Formula, Symmetry, System, experiment, Method, Result
NiPtF6, R-3, -, a = 5.005 Å (X-ray diffraction), LDA, lattice parameter along the a axis 4.763 Å; c 13.46 Å
ZrGa₃, #139, -, "a = 3.971, c = 8.729 Å (diffraction)", GGA-PBE, lattice parameter along the a axis 3.919 Å; c 9.175 Å; calculated density 7.080 g/cc; average nearest-neighbor distance ⟨d_NN⟩ 2.771 Å; shortest interatomic distance 2.771 Å
ordered Mg₀.₅Cd₀.₂₅Zn₀.₂₅O, #99, -, -, GGA-PBE, lattice parameter along the a axis 3.129 Å; c 9.013 Å; calculated density 5.463 g/cc; average nearest-neighbor distance ⟨d_NN⟩ 2.106 Å; shortest interatomic distance 2.031 Å
ordered W₀.₅Mo₀.₅Se₁.₅Te₀.₅, #156, "Nb on the W site, 1 in every 4 substituted", -, r2SCAN+D3(BJ), lattice parameter along the a axis 3.382 Å; c 13.18 Å; mean dopant-site bond length (CN = 6) 2.652 Å; lattice volume change on a per-atom basis 0.621 %
ordered Sn₀.₂Si₀.₈C, #82, "P on the C site (next to 4 Si), 1 in every 20 substituted", -, GGA-PBEsol, lattice parameter along the a axis 7.142 Å; c 4.542 Å; mean dopant-site bond length (CN = 4) 2.201 Å; lattice volume change on a per-atom basis 2.784 %
Cu₂O (red copper oxide), #224, "Ni on the Cu site, 1 in every 16 substituted", -, r²SCAN, lattice parameter along the a axis 4.250 Å; mean dopant-site bond length (CN = 2) 1.862 Å; lattice volume change on a per-atom basis -0.644 %
In₂AlN₃, #156, -, -, r²SCAN, lattice parameter along the a axis 3.381 Å; c 8.388 Å
Ti₂CGa MAX phase, -, -, "a = 3.063, c = 13.312 Å (single crystal, X-ray diffraction)", r²SCAN, lattice parameter along the a axis 3.071 Å; c 13.36 Å
trigonal tellurium, #154, "substitutional Sb atom, 1 in every 27 substituted", -, r²SCAN, lattice parameter along the a axis 4.596 Å; c 5.898 Å; mean dopant-site bond length (CN = 2) 2.902 Å; lattice volume change on a per-atom basis -1.287 %
ordered YTiGe₀.₅Si₀.₅, #99, "Al on the Ge site, 1 in every 4 substituted", -, LDA, lattice parameter along the a axis 3.968 Å; c 7.510 Å; mean dopant-site bond length (CN = 9) 2.873 Å; lattice volume change on a per-atom basis 0.838 %
ordered TiGa₀.₅Al₀.₅, #47, -, -, GGA-PBE, lattice parameter along the a axis 2.823 Å; b 4.032 Å; c 5.614 Å; calculated density 5.001 g/cc; average nearest-neighbor distance ⟨d_NN⟩ 2.803 Å; shortest interatomic distance 2.798 Å
Ge₂Si, #11, "P on the Si site, 1 in every 8 substituted", -, GGA-PBE, lattice parameter along the a axis 4.046 Å; b 6.530 Å; c 10.50 Å; mean dopant-site bond length (CN = 4) 2.428 Å; lattice volume change on a per-atom basis 0.252 %